- CsIO3 (P21/m): r²SCANh calculated E_gap 4.86 eV; vs lab value: CsIO3 (R3m): band gap 4.2 eV (powder)
- PrNiGe3(100) surface (Cmmm), spin polarisation off: r2SCAN meta-GGA γ_surf 1.22 J/m²
- Mg3WN4 (Pmn21): HSE06 hybrid DFT calculated min. direct gap 4.98 eV
- IrWSe5 (P1): r²SCAN+rVV10 volumetric mass density 8.28 g cm⁻³, energy above the lowest-energy combination of other phases 42 meV per atom, crystal binding energy relative to isolated atoms 4.63 eV/atom, DOS at EF 0.25 per eV per atom
- Fe3B (P42/n): r2SCAN meta-GGA net spin moment 1.82 Bohr magnetons per atom
- Cr2NbO6 (Pbcn): r²SCAN+U (remark: the magnetic order is undecided) largest atomic magnetic moment 2.28 Bohr magnetons, energy of the lowest non-ferromagnetic order relative to the ferromagnetic state 0.0 meV per magnetic atom
- YFeScCrN4 (Cmmm): r2SCAN meta-GGA volume 10.8 Å^3/atom
- Cu3RuO4 (C2/m): r2SCAN meta-GGA volumetric mass density 6.51 g cm⁻³, energy above the lowest-energy combination of other phases 159 meV per atom, crystal binding energy relative to isolated atoms 4.34 eV/atom, DOS at EF 0.42 per eV per atom
- Li2IrTeSe5 (P-1): HSE06 hybrid DFT volume 22.3 Å^3/atom
- Y7B3 (P3): r2SCAN meta-GGA (remark: the magnetic order is undecided) largest atomic magnetic moment 0.35 Bohr magnetons, magnetization 0.01 T, modulus of the electron spin polarization P(EF) 1 %, energy of the lowest non-ferromagnetic order relative to the ferromagnetic state -6 meV per magnetic atom
- LaMg2AsS5 (C2): r²SCAN+rVV10 volume 20.7 Å^3/atom
- SrY2ZnO5 (P4/ncc): r2SCAN meta-GGA net spin moment 0.00 Bohr magnetons per atom
- CaAl2TaS6 (P2/m): r²SCAN+rVV10 volume 20.9 Å^3/atom
- VMn2C(101) surface (Pnma): r2SCAN meta-GGA γ_surf 2.71 J/m²
- MgPdC (P3): r2SCAN meta-GGA volumetric mass density 5.86 g cm⁻³, energy above the lowest-energy combination of other phases 57 meV per atom, crystal binding energy relative to isolated atoms 4.90 eV/atom, DOS at EF 0.26 per eV per atom
- Ba3V4Ag3 (Cmmm): r2SCAN meta-GGA volumetric mass density 5.74 g cm⁻³, energy above the lowest-energy combination of other phases 332 meV per atom, crystal binding energy relative to isolated atoms 3.17 eV/atom, DOS at EF 0.68 per eV per atom
- ZrTi2O5 (Cmc21): r²SCAN+U largest atomic magnetic moment 0.70 Bohr magnetons, magnetization 0.00 T, energy of the lowest non-ferromagnetic order relative to the ferromagnetic state -3.1 meV per magnetic atom
- CaTi2O4 (Cmcm), u: 6.5, double counting: following, bands: r2scan, kelvin: 600: r²SCAN+DMFT at 600 K with U = 6.5 eV, paramagnetic largest long-lived local moment along one axis in paramagnetic DMFT 0.93 Bohr magnetons, largest instantaneous local magnetic moment along one axis from DMFT 1.29 Bohr magnetons
- MnFeB2 (I41md): GGA-PBEsol volumetric mass density 6.92 g cm⁻³, energy above the lowest-energy combination of other phases 7 meV per atom, DOS at EF 0.49 per eV per atom
- AgZn5C3 (Pmc21), no spin: r2SCAN meta-GGA enthalpy of formation 0.01 eV/atom
- Hf4Zr3GeO16(101) surface (I-4m2): r2SCAN meta-GGA γ_surf 1.27 J/m²
- Ba2MgTe3 (Pnma): r2SCAN meta-GGA volume 38.0 Å^3/atom
- HfMo2 (I4/mmm): r2SCAN meta-GGA volumetric mass density 11.87 g cm⁻³, crystal binding energy relative to isolated atoms 5.99 eV/atom, DOS at EF 0.618 per eV per atom; vs lab value: HfMo2 (phase not stated): density 11.5 g/cm³ (approximate)
- Cs2PtI4Cl2 (C2/m): HSE06 hybrid DFT calculated min. direct gap 1.95 eV
- CuNiCoFeO4 (P21/m): r²SCAN+U calculated min. direct gap 0.94 eV
- Li2Ni5MnO8 (P4122), element: Li: r²SCANh average binding energy per Li atom 3.65 eV, mean deinsertion voltage from the starting composition to the Li-free host 3.65 V, relative volume increase over the lattice with all lithium extracted 1.6 %, calculated band gap after complete Li removal 1.86 eV
- CuSnP (Pnma): r²SCAN+rVV10 enthalpy of formation -0.01 eV/atom
- Li4CoFeS4 (I222): r2SCAN meta-GGA net spin moment 0.00 Bohr magnetons per atom
- Al3CO2 (P3): r²SCAN+rVV10 volumetric mass density 3.35 g cm⁻³, energy above the lowest-energy combination of other phases 112 meV per atom, crystal binding energy relative to isolated atoms 5.95 eV/atom, DOS at EF 0.03 per eV per atom
- Na4Ga2S5 (P21/c): HSE06 hybrid DFT net spin moment 0.00 Bohr magnetons per atom
- Fe3CoB3 (Cmcm): r2SCAN meta-GGA calculated E_gap 0.00 eV
- SrMgVF6 (C2/c): r²SCAN+U volume 12.7 Å^3/atom